Calculated properties

r²SCAN run on C15 Al2Sc in Fd-3m finished: lattice parameter along the a axis = 7.556 angstrom; vs lab value: a = 7.58 Å (Cu2Mg type)
BLYP run on gamma-CuBr in F-43m finished: TO(Γ) frequency = 93.7 1/cm; vs lab value: zone-centre TO phonon = 121 cm⁻¹ (zinc blende, 190 K, Raman)
GGA-PBEsol run on Ba2GdInTe5 in Cmc21 finished: V/N = 35.1 Å³/atom; vs lab value: volume = 35.32 Å³/atom (153 K, diffraction)
vdW-DF3-opt2 run on C in Fd-3m finished: effective isotropic shear modulus μ = 522 GPa, tensile modulus (isotropic) = 1123 GPa, isotropic Poisson ratio ν = 0.0758, C11 = 1059 GPa, C12 = 132 GPa, C13 = 132 GPa; vs lab value: shear modulus = 532.23 GPa (cubic, 298 K, quasi-isotropic), Young's modulus = 1140 GPa (diamond), Poisson's ratio = 0.068 (diamond, treated as isotropic solid), C11 = 1076 GPa (diamond, 300 K), C12 = 125 GPa (diamond, single crystal, 298 K, adiabatic)
PBE+U run on V4O7 in P-1 finished: heat of formation = -2.48 eV per atom; vs lab value: formation enthalpy = -2663.6 kJ/mol (298 K)
r2SCAN0 run on BiTe2Tl in R-3m finished: computed minimum vertical gap between the valence and conduction bands = 1.48 eV
PBE0 run on B15Na in Imma finished: heat of formation = -0.05 eV per atom
revPBE+D3 run on olivine-type LiMgO4P (remark: of the electrons alone, at long wavelengths) finished: real part of the refractive index = 1.64, refractive index anisotropy (Δn) = 0.0226
r2SCAN0 run on nichromite (Cr2NiO4) finished: heat of formation = -2.39 eV per atom; vs lab value: formation enthalpy = -1375.7 kJ/mol (cubic, 298 K)
LAK run on cubanite (CuFe2S3) in Pnma finished: heat of formation = -0.64 eV per atom
r2SCAN+rVV10 run on OTl2 in R-3m finished: lattice parameter along the a axis = 3.502 angstrom, lattice parameter c = 38.315 angstrom; vs lab value: a = 3.516, c = 37.84 Å (anti-CdI2 polytype, rhombohedral)
PBE0 run on Na2ZnSn2S6 in Fdd2 finished: V/N = 26.1 Å³/atom; vs lab value: volume = 25.28 Å³/atom (293 K, diffraction)
HSEsol run on CaGeO3 perovskite in Pnma finished: bulk modulus B0 = 214 GPa; vs lab value: bulk modulus = 194 GPa (GdFeO3-type perovskite, isothermal, from high-pressure compression)
HSEsol run on A15 Nb3Pb finished: lattice parameter along the a axis = 5.289 angstrom; vs lab value: a = 5.333 Å (diffraction)
GGA-PBE run on C14 Mn2Ta (remark: in its own antiferromagnetic order) finished: net magnetic moment μ = 0.00 μ_B/atom
BEEF-vdW run on Pb5S2I6 in C2/m finished: lattice parameter along the a axis = 15.135 angstrom, length of lattice vector b = 4.560 angstrom, lattice parameter c = 15.239 angstrom, lattice parameter β = 98.72 degrees; vs lab value: a = 14.338, b = 4.437, c = 14.552 Å (single crystal, single-crystal X-ray diffraction, on the paper's own axes)
LAK run on antifluorite Na2S in Fm-3m finished: heat of formation = -1.31 eV per atom; vs lab value: formation enthalpy = -364.8 kJ/mol (298 K)
r2SCAN+D4 run on Ag2Y in I4/mmm finished: V/N = 21.0 Å³/atom
vdW-DF3-opt2 run on H-phase AlCTi2 finished: lattice parameter along the a axis = 3.052 angstrom, lattice parameter c = 13.645 angstrom; vs lab value: a = 3.063, c = 13.645 Å (powder, X-ray diffraction)
DFT-LDA run on skutterudite RhSb3 finished: effective isotropic shear modulus μ = 59.2 GPa, tensile modulus (isotropic) = 150 GPa, isotropic Poisson ratio ν = 0.265, C11 = 205 GPa, C12 = 57.3 GPa, C13 = 57.3 GPa
G0W0@HSE06 run on β-GeS2 in P21/c, on the r2SCAN+rVV10 structure finished: computed minimum vertical gap between the valence and conduction bands = 4.35 eV
vdW-DF3-opt2 run on GeTe4Zr in Cmc21 finished: V/N = 29.3 Å³/atom; vs lab value: volume = 29.04 Å³/atom (150 K, diffraction)
SCAN run on rock salt InTe (remark: the same as its TO mode, since it is a metal in this method) finished: ωLO(q → 0) = 83.3 1/cm
HSE run on pyrochlore O7Ti2Yb2 finished: net magnetic moment μ = 0.18 μ_B/atom
rVV10 run on Fe2(SeO3)3 in P63/m finished: m_spin(Fe) = 3.62 Bohr magnetons
GGA-PBE run on alpha-CuInSe2 finished: heat of formation = -0.44 eV per atom; vs lab value: formation enthalpy = -200 kJ/mol, or -0.52 eV/atom
r2SCAN+D3 run on NaLuS2 in R-3m finished: heat of formation = -2.14 eV per atom
r2SCAN+D4 run on szomolnokite (FeSO4·H2O) finished: heat of formation = -1.39 eV per atom; vs lab value: formation enthalpy = -1243 kJ/mol for FeH2SO5 (298.15 K, compiled experimental value)
vdW-DF3-opt2 run on IrSe2 in Pnma finished: V/N = 19.9 Å³/atom; vs lab value: volume = 19.35 Å³/atom (diffraction)
BEEF-vdW run on In2Na2S6Si in Cc finished: heat of formation = -0.89 eV per atom
optB86b-vdW run on Cu2Sb-type Mn2Sb finished: heat of formation = 0.05 eV per atom; vs lab value: formation enthalpy = -7.8 kcal/mol (298 K)
AM05 run on orthorhombic I (remark: it relaxed far from the starting structure) finished: V/N = 93.4 Å³/atom; vs lab value: volume = 42.63 Å³/atom (diffraction)